Calculated properties

According to r²SCAN, hcp Pb (P63/mmc) (started as C2/m) has a volume of 31.0 Å³/atom. Experimentally, it has a volume of 29.31 Å³/atom (diffraction).